Q: What does r²SCAN give for Zn₂AuZr₃ in #99?
A: The density is 8.725 g/cm³, the mean distance to the nearest neighbour is 2.853 Å, the lattice constant a is 3.377 Å, the lattice constant c is 10.04 Å and the mean distance from the Au site to its 14 nearest neighbours is 3.042 Å.

Task: estimate the HSE06+D3(BJ) result for Rh₃P₃I₅Cl in #157.
Answer: volume 23.5 Å³ per atom

Q: What does GGA-PBEsol give for BeCdSSe in #156?
A: The electron effective mass is 0.20 electron masses.

Task: estimate the r²SCAN+rVV10 result for AlGaNP in #160 (biaxial ε∥ = -1%, (0001) plane).
Answer: calculated band gap 0.00 eV

Task: estimate the HSE result for Zn₂InBaGe in #44.
Answer: formation energy -0.38 eV per atom

Task: estimate the BEEF-vdW result for SrBaO₄ in #65 (biaxial ε∥ = -1%, (100) plane).
Answer: volume 15.9 Å³ per atom

Q: What does HSE give for Sc3AlN4 in Pm-3m (+3% biaxial strain in the (001) plane)?
A: The calculated band gap is 1.42 eV.

Task: estimate the GGA-PBEsol result for NiRhNb₆ in #200.
Answer: bulk modulus 209 GPa

Q: What does r²SCAN give for CrMo₃ in #71?
A: The longest distance from Mo to its first shell of neighbours is 2.685 Å.

Task: estimate the GGA-PBEsol result for yttrium monoaluminate in #148.
Answer: elastic constant C13 104.5 GPa, elastic constant C33 276.2 GPa, elastic constant C44 77.61 GPa, Poisson's ratio (Hill average) 0.327, longitudinal speed of sound in a polycrystal 7.471 km/s and transverse speed of sound in a polycrystal 3.786 km/s
In the lab, YAlO3 (perovskite structure, Pnma) shows a longitudinal speed of sound of 8.12 km/s (polycrystal) and a transverse speed of sound of 4.57 km/s (polycrystal).

Q: What does r²SCAN+SOC give for Bi₂V₂ZrSc in #107?
A: The volume is 20.7 Å³ per atom.

Q: What does r²SCAN+D3(BJ)-ATM give for alpha-cristobalite germanium(IV) oxide (+3% biaxial strain in (110), no Poisson relaxation)?
A: The static dielectric constant is 5.2.
Experiment gives unstrained GeO2 (P42/mnm) a static permittivity of 14.5 (single crystal, in the basal plane, infrared reflectance).

Q: What does r²SCAN give for NiPt₃Ti₄Ge₄ in #160 (remark: doubtful)?
A: The lattice thermal conductivity along the c axis at 300 K is 10.56 W/(m K).

Q: What does PET-OMat-S (machine-learned potential) give for NiCo₃V₂ in #65 (at 5 GPa)?
A: The lowest optical phonon at the zone centre (negative if imaginary) is 141.9 cm⁻¹.

Task: estimate the r²SCAN+D4 result for HgMg₃S₄ in #215 (at 2 GPa).
Answer: volume 22.4 Å³ per atom

Q: What does HSE give for Hg3ZnSeTe3 in Cm (remark: doubtful: the gap is so narrow that the bands may be inverted)?
A: The hole mass (harmonic mean over directions) is 0.060 m_e.